Computed values

Calculations on SbSeBr [Pnma] with r2SCAN+D4 yield a total magnetic moment per atom of 0.0 μB/atom.
With r²SCAN, we obtain for LaYAl2O6 [R32] a total magnetic moment per atom of 0.0 μB/atom.
With r²SCAN, we obtain for TiVCP [P-3m1] a total magnetic moment per atom of 0.0 μB/atom.
Calculations on PtBTe3 [R-3] with r2SCAN+rVV10 yield a total magnetic moment per atom of 0.0 μB/atom.
Calculations on K2PtBr6 [I4/m] with r2SCAN+rVV10 yield a total magnetic moment per atom of 0.0 μB/atom.
Calculations on Rb2OsO5 [I4mm] with GGA-PBE yield a total magnetic moment per atom of 0.0 μB/atom.
With r2SCAN+rVV10, we obtain for NaH4BO4 [I41/a] a total magnetic moment per atom of 0.0 μB/atom.
With r²SCAN, we obtain for BaBe5P4 [I-4m2] a total magnetic moment per atom of 0.0 μB/atom.
With r2SCAN+rVV10, we obtain for Cs3Ca2MgBi3 [Pmmn] a total magnetic moment per atom of 0.0 μB/atom.
Calculations on Li3Sc2As3 [R-3m] with r²SCAN yield a total magnetic moment per atom of 0.0 μB/atom.
With r²SCAN, we obtain for ThGeSi [P-6m2] a total magnetic moment per atom of 0.0 μB/atom.
Calculations on CaSiN2 [Pna21] with HSE yield a total magnetic moment per atom of 0.0 μB/atom.
Calculations on AsI3 [R-3] with rev-vdW-DF2 yield a total magnetic moment per atom of 0.0 μB/atom.
Calculations on HoH2 [Fm-3m] with r²SCAN (remark: 4f moments left out) yield a total magnetic moment per atom of 0.0 μB/atom.
Calculations on RbVWBr6 [P312] with r2SCAN+U+rVV10 (remark: the magnetic order is undecided) yield a total magnetic moment per atom of 0.7 μB/atom.
With r2SCANh, we obtain for Na3ZnAlS4 [I41cd] a total magnetic moment per atom of 0.0 μB/atom.
With r²SCAN, we obtain for Co3NiB4 [Pmm2] a total magnetic moment per atom of 0.0 μB/atom.
Calculations on WRe [Pm-3m] with GGA-PBE yield a total magnetic moment per atom of 0.0 μB/atom.
Calculations on Sr3TaCuAs4 [C2] with GGA-PBE yield a total magnetic moment per atom of 0.0 μB/atom.
With r2SCAN+rVV10, we obtain for Bi2ScGaO6 [R3] a total magnetic moment per atom of 0.0 μB/atom.
With r²SCAN, we obtain for CoAsS [Pmn21] a total magnetic moment per atom of 0.0 μB/atom.
Calculations on KYb(CO3)2 [C2/c] with r²SCAN (remark: the magnetic order is undecided) yield a total magnetic moment per atom of 0.1 μB/atom.
Calculations on Cs2MnSe4 [I-42d] with r²SCAN yield a total magnetic moment per atom of 0.0 μB/atom.
With GGA-PBE, we obtain for ScZrCoCu [F-43m] a total magnetic moment per atom of 0.0 μB/atom.
With GGA-PBE, we obtain for BeSiB2P4 [I-4] a total magnetic moment per atom of 0.0 μB/atom.
Calculations on Ba2CoGe2O7 [P-421m] with r²SCAN (remark: the magnetic order is undecided) yield a total magnetic moment per atom of 0.0 μB/atom. Experiment gives it a saturation moment per atom of 0.2583 μB (in a saturating field, along c, 0.5 K, pulsed-field magnetization).
With r²SCAN, we obtain for KMn2SbO [I4mm] a total magnetic moment per atom of 0.0 μB/atom.
With GGA-PBE, we obtain for MgTiOsPt [F-43m] a total magnetic moment per atom of 0.0 μB/atom.
Calculations on YPd2Si [Pnma] with GGA-PBE yield a total magnetic moment per atom of 0.0 μB/atom.
Calculations on PCl17 [R3] with r2SCAN+D4 yield a total magnetic moment per atom of 0.0 μB/atom.
Calculations on AgZr2Se4 [P-3m1] with r2SCAN+D4 yield a total magnetic moment per atom of 0.0 μB/atom.
With r2SCAN+rVV10, we obtain for Rb2Te2 [P2/m] a total magnetic moment per atom of 0.0 μB/atom.